{"compound": "Ge3Si3N8", "space_group": "P-6", "system": "+0.5% uniaxial strain along [0001]", "method": "PBEsol", "static dielectric constant": 9.2}
{"compound": "tetragonal Ga₂AlN₃ (gallium aluminum nitride)", "space_group": "I4̄m2, #119", "system": "applied [100]–[001] shear of +3%", "method": "PBEsol", "static dielectric constant": 9.7}
{"compound": "GaAlP2", "space_group": "Pmn21", "method": "PBEsol", "static dielectric constant": 11.6}
{"compound": "orthorhombic Hf₂SnGeO₈", "space_group": "Immm, #71", "method": "PBEsol", "static dielectric constant": 18.8}
{"compound": "BiF5", "space_group": "I4/m", "method": "PBE+D3(BJ)", "static dielectric constant": 6.8}
{"compound": "rhombohedral CdZn₃S₂Se₂", "space_group": "R3m, #160", "system": "+2.4% biaxial strain in (112̄0), no Poisson relaxation", "method": "PBEsol", "remark": "doubtful", "static dielectric constant": 10.8}
{"compound": "orthorhombic MgGa₂GeN₄", "space_group": "Pmm2, #25", "method": "PBEsol", "remark": "doubtful", "static dielectric constant": 10.5}
{"compound": "orthorhombic Mg₃ZnS₃Se", "space_group": "Pmm2, #25", "method": "PBEsol", "static dielectric constant": 7.5}
{"compound": "wurtzite CdS", "method": "PBEsol", "remark": "doubtful", "static dielectric constant": 9.6, "measured": "static permittivity = 9.02 (300 K, for shear acoustic mode)"}
{"compound": "rhombohedral Li₅NCl₂", "space_group": "R3̄m, #166", "system": "[11̄00] axis strained uniaxially by +1.5%", "method": "PBEsol", "static dielectric constant": 10.4}
{"compound": "spinel MgGa2O4", "space_group": "Fd-3m", "method": "PBEsol", "static dielectric constant": 10.1, "measured": "static permittivity = 9.3 (spinel, maximum value among ceramics)"}
{"compound": "tetragonal Li₂SrGeS₄", "space_group": "I4̄2m, #121", "system": "-1.6% isotropic strain within the (001) plane", "method": "LDA", "static dielectric constant": 9.2}
{"compound": "trigonal InAlP₂ (indium aluminum phosphide)", "space_group": "P3m1, #156", "system": "+2% isotropic strain within the (112̄0) plane", "method": "PBEsol", "remark": "doubtful", "static dielectric constant": 12.2}
{"compound": "monoclinic WMoS₂Se₂", "space_group": "Cm, #8", "system": "applied [010]–[001] shear of +3.6%", "method": "PBE+D3(BJ)", "static dielectric constant": 13.6}
{"compound": "trigonal SnSi₅C₆", "space_group": "P3m1, #156", "method": "PBE", "static dielectric constant": 11.1}
{"compound": "tetragonal ScInAl₂N₄ (scandium indium aluminum nitride)", "space_group": "I4̄, #82", "system": "-1% isotropic strain within the (001) plane", "method": "PBE", "static dielectric constant": 10.9}
{"compound": "rhombohedral MgZnO₂ (magnesium zinc oxide)", "space_group": "R3̄m, #166", "system": "+2.4% biaxial strain in (0001), no Poisson relaxation", "method": "PBEsol", "static dielectric constant": 20.8}
{"compound": "rhombohedral MgGeO₃", "space_group": "R32, #155", "system": "under 2 GPa pressure", "method": "PBE", "static dielectric constant": 11.8, "measured": "MgGeO3 (Pbca) at ambient pressure: static permittivity = 6.8 (polycrystal, microwave dielectric measurement)"}
{"compound": "orthorhombic SnGe₂SiO₈", "space_group": "Pmmm, #47", "method": "PBE", "static dielectric constant": 16.9}
{"compound": "hexagonal La₂O₃", "system": "[0001] axis strained uniaxially by +2%", "method": "PBE", "static dielectric constant": 31.9, "measured": "unstrained La2O3 (P-3m1): static permittivity = 30 (approximate value)"}
{"compound": "orthorhombic Al₄PAs₂Sb", "space_group": "Pmm2, #25", "method": "PBEsol", "remark": "doubtful", "static dielectric constant": 12.1}
{"compound": "trigonal Al₃PAs₂", "space_group": "P3m1, #156", "method": "r2SCAN", "static dielectric constant": 10.0}
{"compound": "cubic double perovskite Ba₂YNbO₆", "system": "+1.5% biaxial strain in (110), no Poisson relaxation", "method": "PBE", "remark": "doubtful", "static dielectric constant": 136.7, "measured": "unstrained Ba2YNbO6 (Fm-3m): static permittivity = 29 (ceramic, 300 K, at 4.9 GHz)"}
{"compound": "cubic HfNiSi (hafnium nickel silicide)", "space_group": "F4̄3m, #216", "system": "under 8 GPa pressure", "method": "PBE", "remark": "doubtful", "static dielectric constant": 23.6}